Computed values

Q: What does DFT (PBEsol) give for MnNiF6 [No. 148]?
A: The formation energy per atom is -2.09 eV atom⁻¹.

Q: What does HSEsol give for bunsenite (nickel oxide) ((001) plane strained biaxially by +1.6%, remaining dimensions unchanged) (remark: not the ground state)?
A: The maximum atom-resolved spin moment is 1.735 μ_B.
Experiment gives unstrained NiO (rocksalt (cubic), antiferromagnetic, Fm-3m) an ordered moment of 1.77 μB (for Ni).